Calculated properties

DFT-LDA run on Hf₄Si₂AsS in No. 187 finished: volume = 18 Å³/atom
DFT (r2SCAN) run on Cs₂BaCdAs₂ in No. 107 (remark: doubtful: two programs disagree under PBEsol) finished: direction-averaged hole mass mh (harmonic mean) = 4.888 m_e
DFT (r2SCAN) run on Au2Ag2Sn in C2/c finished: mean bond length between the Sn site and its 12 nearest neighbours = 2.989 angstrom
PBEsol+SOC run on V2Pt3 in I4/mmm finished: DOS within ~0.2 eV of EF = 0.707 states/eV per atom
HSE06+D3 run on C₄H₃N₃ in No. 7 (remark: doubtful) finished: CBM effective mass = 2.78 m_e
MACE-MPA-0 (machine-learned potential) run on Mg₂Nb₂O₇ in No. 12 finished: volume = 14 Å³/atom
DFT (PBEsol) run on Au2GeSe3 in Cm finished: formation enthalpy = 0.0 eV per atom
DFT (PBEsol) run on Pt3Fe3Cu2 in Cmmm finished: formation enthalpy = -0.1 eV per atom
DFT (PBEsol) run on ordered Nb₂W₂.₅Mo₀.₅ in No. 123, -2.4% uniaxial strain along [100] finished: DOS within ~0.2 eV of EF = 0.503 states/eV per atom, strain energy Es = 11.15 meV atom⁻¹, applied uniaxial stress (σ > 0 for tension) = -8.953 GPa
SOGGA run on AlB2-type yttrium disilicide, +1.12% shear strain between [1-100] and [11-20] finished: DOS within ~0.2 eV of EF = 0.577 states/eV per atom, ⟨vF⟩ = 6.940 10⁵ m/s
LDA (VWN) run on tantalum(IV) sulfide in No. 42 finished: DOS within ~0.2 eV of EF = 0.784 states/eV per atom, ⟨vF⟩ = 2.616 10⁵ m/s
hybrid DFT (HSE06) run on Y₁₂AlSn₃ in No. 123, +3.38% shear strain between [110] and [001] finished: calculated E_gap = 0.0 eV
HSE06+D3(BJ) run on C2H7N3O2 in P-1, at 1 GPa finished: volume = 7 Å³/atom; vs measured: C2H7N3O2 (P-1) at ambient pressure: volume 7.98 Å³/atom (293 K, diffraction)
DFT (r2SCAN) run on TaMoCo₄Al₂ in No. 123, -0.75% biaxial strain in the (001) plane finished: DOS within ~0.2 eV of EF = 0.289 states/eV per atom, spin polarisation in the vicinity of the Fermi level = 93.16 %, largest on-site spin moment = 1.242 μB
hybrid DFT (HSE06) run on Ca₂AuO₂Cl in No. 166, -1% biaxial strain in the (0001) plane (remark: doubtful: the k-points may have missed a band edge, or a crossing of bands) finished: calculated E_gap = 4.0 eV
PBEsol+D3(BJ) run on C₇H₃F₂N in No. 11 finished: formation enthalpy = -0.2 eV per atom
PET-OMat-S (machine-learned potential) run on Fe₇Ge in No. 139 finished: B0 = 136 GPa
DFT (PBEsol) run on Ba₃SrTi₄O₁₀ in No. 139 finished: formation enthalpy = -3.0 eV per atom
MACE-MPA-0 (machine-learned potential) run on Co₃CuAl₆ in No. 156 finished: elastic modulus C44 = 77.56 GPa, VRH Poisson's ratio = 0.255, polycrystalline longitudinal elastic wave velocity vl = 7.056 km/s, aggregate shear-wave velocity VS = 4.049 km/s, elastic-constant Debye temperature TD = 556.7 K
v2-sregTM run on C₃₂H₃₀O₈S₂ in No. 2, at 0.5 GPa (remark: doubtful: the result may have an error that comes from the set-up or the analysis) finished: CBM effective mass = 4.11 m_e
r2SCAN+D3(BJ) run on CdSc₂S₄ in No. 166 finished: volume = 21 Å³/atom
DFT (r2SCAN) run on Mo4NiGaS8 in F-43m (remark: without LO-TO splitting) finished: ω_max(Γ) = 557 cm-1
DFT (r2SCAN) run on NiAgCu12Ge2 in Imm2, -2.4% biaxial strain in the (001) plane finished: DOS within ~0.4 eV of EF = 0.320 states/eV per atom, strain energy Es = 10.95 meV atom⁻¹, avg. in-plane stress (+ = tension) = -5.850 GPa
r2SCAN+SOC run on Sn2Ge3C in P3m1 finished: DOS within ~0.2 eV of EF = 0.082 states/eV per atom
PET-OMat-S (machine-learned potential) run on In2BiSe in Fd-3m finished: aggregate shear-wave velocity VS = 1.072 km/s, elastic-constant Debye temperature TD = 117.9 K
DFT (r2SCAN) run on Zr₅Zn₂C₃ in No. 166 finished: calculated density = 6.333 g/cc, nearest-neighbor distance averaged over all atoms = 2.435 angstrom, lattice parameter along the a axis = 3.326 angstrom, lattice constant c = 51.16 angstrom, mean bond length between the Zn site and its 12 nearest neighbours = 3.169 angstrom
PET-OMAD-S (machine-learned potential) run on InAlSb2 in R3m, -2% biaxial strain in the (0001) plane (remark: without LO-TO splitting) finished: ω_max(Γ) = 309 cm-1
EAM (force field) run on Ta₂W₃Mo₂ in No. 166 finished: elastic modulus C44 = 112.5 GPa, VRH Poisson's ratio = 0.303, polycrystalline longitudinal elastic wave velocity vl = 5.070 km/s, aggregate shear-wave velocity VS = 2.697 km/s, elastic-constant Debye temperature TD = 353.5 K
DFT (r2SCAN) run on CdMnSi in No. 129, on the lattice of MgMnSi finished: elastic modulus C13 = 45.64 GPa, elastic modulus C33 = 183.7 GPa, elastic modulus C44 = 32.45 GPa, largest on-site spin moment = 2.633 μB, VRH Poisson's ratio = 0.221, polycrystalline longitudinal elastic wave velocity vl = 4.186 km/s
PET-OMat-S (machine-learned potential) run on Pt₅Si in No. 189 finished: formation enthalpy = -0.1 eV per atom
DFT (PBEsol) run on Ca3In3Si2TaO14 in P321 (remark: doubtful) finished: direction-averaged hole mass mh (harmonic mean) = 3.884 m_e
DFT (r2SCAN) run on PtZr₃S₆Se₂ in No. 166 finished: calculated density = 4.833 g/cc, nearest-neighbor distance averaged over all atoms = 2.515 angstrom, lattice parameter along the a axis = 7.512 angstrom, lattice constant c = 17.27 angstrom, mean bond length between the Pt site and its 6 nearest neighbours = 2.440 angstrom